Computed values

[GGA-PBE] VSiCSn (Pmm2) (remark: not the ground state): calculated density = 5.150 g/cm3, average nearest-neighbour interatomic distance = 2.118 Å, cell parameter a = 3.022 Å, cell parameter along the b axis = 3.229 Å, lattice parameter c = 6.929 Å, average V-site bond length (2 nearest neighbors) = 2.574 Å
[PBE0@PBE] ordered Cd0.25Zn0.75O (Cm): calculated minimum direct energy gap = 2.707 eV; vs experimental value: Cd0.25Zn0.75O (alloy, P63mc): band gap 2.46 eV (film, near-band-edge luminescence)
[GGA-PBEsol] beta-pyrochlore CsOs2O6: DOS within ~0.4 eV of EF = 0.615 states/eV per atom
[LDA] NbHfO4 (Cmmm): DOS within ~0.2 eV of EF = 0.499 states/eV per atom
[PET-OMat-S (machine-learned potential)] ordered SnS0.5Se0.5 (Pmn2_1) (remark: doubtful: it includes the strain energy of another functional's geometry): formation energy = -0.44 eV/atom
[r²SCAN] Ti5SiN8 (F-43m): me* = 0.31 mₑ
[GGA-PBEsol] Li2Ni3SbO8 (R-3m), +4.5% biaxial strain in the (0001) plane: cell parameter a = 6.041 Å, lattice parameter c = 14.17 Å, calculated density = 4.892 g/cm3, average nearest-neighbour interatomic distance = 1.990 Å, shortest Sb–neighbor distance in the first coordination shell = 2.010 Å, longest Sb bond length in the first coordination shell = 2.010 Å
[MACE-MPA-0 (machine-learned potential)] Co2PdSi6 (P-3m1) (remark: without LO-TO splitting): ω_max(Γ) = 369 1/cm
[GGA-PBEsol] Zr3Ti4N7 (C2/m): cell parameter a = 10.25 Å, cell parameter along the b axis = 3.088 Å, lattice parameter c = 9.285 Å, calculated density = 6.398 g/cm3, average nearest-neighbour interatomic distance = 2.137 Å, β angle of the conventional unit cell = 95.78 degrees
[GGA-PBEsol] tetragonal NaTaO3 (P4/mbm) (remark: doubtful): hole effective mass mh* harmonically averaged over directions = 1.646 mₑ
[GGA-PBE] Au2PTe3I2 (Pm): shortest Te–neighbor distance in the first coordination shell = 2.532 Å, longest Te bond length in the first coordination shell = 2.836 Å
[PBE+U] EuCr4Tl8 (I4/mmm): calculated band gap on the k-point mesh, which may exceed the true gap (0 if below 0.1 eV) = 0.00 eV
[r²SCAN] Pd3Bi2S2 (R-3m), +3.6% shear strain between [0001] and [1-100]: DOS within ~0.2 eV of EF = 0.410 states/eV per atom
[MACE-MPA-0 (machine-learned potential)] GeTaCSn (Pmm2) (remark: doubtful: it relaxed to a cell whose proportions differ from the given one's by over 8%): mean atomic volume = 19.8 Å3/atom
[GGA-PBE] Li3Bi (P6_3/mmc), -2.4% [0001] uniaxial strain (remark: doubtful): ε(0) = 14.3
[GGA-PBEsol] ordered Mg0.25Zn0.75Se (R3m): me* = 0.11 mₑ
[r²SCAN] WO3 (P4/nmm): mean atomic volume = 14.0 Å3/atom; vs experimental value: volume 13.83 Å³/atom (diffraction)
[BLYP] NbTi3O8 (C2/m), -1.2% biaxial strain parallel to (100) (remark: doubtful: the average over energy may be far from the value at the Fermi level itself, and can even change the other way): DOS within ~0.4 eV of EF = 0.350 states/eV per atom
[GGA-PBE] TiNbSe2Te2 (Pm): cell parameter a = 6.273 Å, cell parameter along the b axis = 3.604 Å, lattice parameter c = 7.108 Å, calculated density = 5.728 g/cm3, average nearest-neighbour interatomic distance = 2.644 Å, β angle of the conventional unit cell = 92.38 degrees
[HSE] ordered Ca0.5Sr0.5Hf0.5Ti0.5O3 (Pmm2): calculated bandgap = 4.44 eV
[GFN1-xTB (tight binding)] ordered Si0.5Ge0.5 (R3m): mean atomic volume = 23.1 Å3/atom
[r²SCAN] ScGa2AlO6 (Cm), +4.5% biaxial strain parallel to (001): me* = 0.36 mₑ
[GGA-PBEsol] wurtzite InSb (remark: doubtful): C44 = 16.12 GPa, Voigt-Reuss-Hill Poisson ratio ν_VRH = 0.308, HV (empirical estimate) = 2.839 GPa, vL (polycrystal) = 3.457 km s⁻¹, transverse wave speed cT in a polycrystalline solid = 1.821 km s⁻¹, Debye temperature from elastic constants = 185.9 K; vs experimental value: InSb (F-43m): Poisson's ratio 0.298 (isotropic average of measured elastic constants), microindentation hardness 220 kgf/mm², or 2.16 GPa, longitudinal speed of sound 3.59 km/s (293 K), transverse speed of sound 1.91 km/s (293 K), Debye temperature 202 K
[LDA] M'-YTaO4, -1% biaxial strain parallel to (010): hole effective mass mh* harmonically averaged over directions = 2.027 mₑ